Computed values

SiO2 (Pccn) / HSE06@PBE / calculated E_gap: 7.6 eV; vs observed: SiO2 (quartz, P3121): band gap = 9.0 eV (approximate)
Eu2GaAl3 (R-3m), -1.5% biaxial strain in the (0001) plane / PBEsol / calculated E_gap: 0.0 eV
body-centered cubic tin / r2SCAN+D3(BJ) / calculated E_gap: 0.0 eV; vs observed: Sn (α): band gap = 0.0 eV (0 K, direct)
InGaAl2O6 (R3), at 6 GPa / mBJ / calculated E_gap: 5.1 eV
LaOBiS2 (P4/nmm) / HSE03 / calculated E_gap: 1.2 eV; vs observed: band gap = 1.1 eV (layered BiS2-type, ceramic, 300 K, ultraviolet photoemission)
La2PtAlSi2 (Imm2) / PBE / calculated E_gap: 0.0 eV
silicon (C2/m), +1.2% uniaxial strain along [100] / PBE0@PBE / calculated E_gap: 1.4 eV; vs observed: unstrained Si (diamond, Fd-3m): band gap = 1.17 eV
2H-aluminum nitride / LDA / calculated E_gap: 4.2 eV; vs observed: band gap = 6.2 eV (wurtzite, 298 K)